First-principles data

At the DFT-PBE level, TaCrC2 (R-3m) (remark: doubtful: it includes the strain energy of another functional's geometry) shows a ΔHf of -0.2 eV/atom.

At the DFT-PBE level, rock-salt ZnO (Fm-3m) (-1% biaxial strain in the (111) plane) shows a frequency of the lowest Γ-point optical mode (negative values denote imaginary frequencies) of 219.7 cm^-1 and a mean clamped-ion dielectric constant of 5.479. Measurements on unstrained ZnO (P63mc) find an electronic permittivity of 3.7.

At the revPBE level, a freestanding sheet of ordered Hf0.5Zr0.5SnSe4 (ε_biax = +3% in plane) shows an E_vac − EF of 5.8 eV.

According to DFT-PBEsol, Ti2CuAl (Cmmm) (P = 2 GPa) has a calculated electronic band gap of 0.0 eV.

At the PBE+D3(BJ) level, AuGaBr4 (C2/m) shows an incompressibility of 14 GPa.

At the DFT-PBEsol level, Fe3CoNi (Fmm2) shows an electron spin polarization in an energy window around EF of -40.63 % and a largest single-site spin moment (m_max) of 2.547 μ_B.

According to PET-OMAD-S (machine-learned potential), ditantalum pentoxide (Cmmm) (+0.8% (001) biaxial strain) (remark: without LO-TO splitting) has a highest Γ-point phonon frequency of 795 cm^-1.

According to DFT-PBEsol, HfZrNb2N4 (Pmm2) (+1% biaxial strain in the (001) plane) has a mean atomic volume of 11 Å³ per atom.

At the PET-MAD-S 1.6 (machine-learned potential) level, ordered GaSb0.5As1.5 (Imm2) shows a ΔHf of -0.1 eV/atom.

According to DFT-r2SCAN, MnFe3B4 (Pm) has a density of states N(E) averaged over approximately EF ± 0.2 eV of 0.528 states/eV per atom, an electron spin polarization in an energy window around EF of -19.20 % and a largest single-site spin moment (m_max) of 2.427 μ_B.

According to LAK, moschelite (dimercury diiodide) (I4/mmm) (ε_[100] = +1.5%, uniaxial) has an electron effective mass of 0.21 m_0.

According to GFN1-xTB (tight binding), WZ indium monoarsenide (-3% (0001) biaxial strain) (remark: without LO-TO splitting) has a highest Γ-point phonon frequency of 245 cm^-1. Experiment gives InAs (P63mc) a highest zone-centre phonon of 217.2 cm⁻¹ (nanostructure, 78 K, Raman scattering).

At the MACE-MPA-0 (machine-learned potential) level, Ca2BiTaO6 (I4/m) (remark: without LO-TO splitting) shows a highest Γ-point phonon frequency of 778 cm^-1.

At the SevenNet-l3i5 (machine-learned potential) level, Cs2AgYCl6 (Fm-3m) (-1% (001) biaxial strain) shows a mean atomic volume of 32 Å³ per atom.

At the DFT-PBE level, tungsten mononitride (P-6m2) (keeping the TaN lattice) shows an average nearest-neighbor distance ⟨dNN⟩ of 2.236 Å and a W-site bond length averaged over the 6 nearest neighbours of 2.236 Å.

At the DFT (LDA) level, CsCl-type LaZn (Pm-3m) shows a density of states N(E) averaged over approximately EF ± 0.2 eV of 1.075 states/eV per atom and a ⟨vF⟩ of 4.045 10⁵ m/s.

According to r2SCAN+D4, tetragonal BiOBr (P4/nmm) (-0.75% uniaxial strain along [100]) has an electron effective mass of 0.36 m_0.

At the GW (G0W0@PBE) level, zinc-blende boron monophosphide (F-43m) (ε_[111] = -1.5%, uniaxial) shows a calculated electronic band gap of 1.8 eV. Measurements on unstrained BP (F-43m) find a band gap of 2.0 eV (298 K).

At the DFT-PBEsol level, K2SbNbO6 (P4/mmm) (-2.4% (001) biaxial strain) shows a strain perpendicular to the (001) plane of 0.887 %.

At the AM05 level, barium monoferrite (BaFe2S4) (I4/m) (+2.4% equibiaxial strain in (001), other strain components zero) shows a magnetic moment per atom of 0.0 μB per atom.

At the DFT-PBEsol level, FeCoPtNi (Pmmm) (strained +1.8% in shear between [001] and [010]) shows an average nearest-neighbor distance ⟨dNN⟩ of 2.542 Å, a minimum first-shell coordination distance d_min of Ni of 2.542 Å and a largest Ni–ligand distance in the first coordination shell of 2.601 Å.

At the CHGNet 0.3.0 (machine-learned potential) level, NbWTi2O8 (Cm) (+0.5% (001) biaxial strain) shows a mean atomic volume of 14 Å³ per atom.

At the DFT-PBEsol level, elemental tin (P4/nmm) (ε_[001] = +2%, uniaxial) shows a unit cell dimension a of 4.080 Å, a length of lattice vector c of 3.166 Å, a calculated density of 7.482 g cm⁻³, an average nearest-neighbor distance ⟨dNN⟩ of 3.138 Å, a minimum first-shell coordination distance d_min of Sn of 3.138 Å and a largest Sn–ligand distance in the first coordination shell of 3.166 Å. When unstrained Sn (white tin, I41/amd) is measured, the density is 7.28 g/cm³ (293 K).

According to MACE-MPA-0 (machine-learned potential), TiCoNi2Al2 (Amm2) (ε_[010] = -0.8%, uniaxial) has an E_strained − E_unstrained of 0.410 meV per atom and a σ (uniaxial, tension positive) of -1.268 GPa.